| Compound | Symmetry | System | Theory | Result | observed |
|---|---|---|---|---|---|
| tetragonal PtAu | P4/mmm | superlattice with a 3 + 3 repeat | DFT-PBE | density 19.43 g/cm³; mean distance to the nearest neighbour 2.822 Å; lattice constant a 2.857 Å; lattice constant c 12.32 Å; mean distance from Pt to its 12 nearest neighbours 2.833 Å; mean distance from Au to its 12 nearest neighbours 2.912 Å | - |
| GaSb | - | - | PET-MAD-S 1.6 (machine-learned potential) | shear modulus (Hill average) 28.73 GPa; Young's modulus (Hill average) 72.01 GPa; elastic constant C11 74.48 GPa; elastic constant C12 35.67 GPa; elastic constant C44 37.38 GPa; Poisson's ratio (Hill average) 0.253 | shear modulus = 34.2 GPa (isotropic average of measured elastic constants), Young's modulus = 88 GPa (zincblende, isotropic polycrystal average), C11 = 88.4 GPa (at 298 K, from ultrasonic wave velocities), C12 = 40.33 GPa (single crystal, 293 K, ultrasonic), C44 = 43.2 GPa (cubic), Poisson's ratio = 0.248 (isotropic average of measured elastic constants) |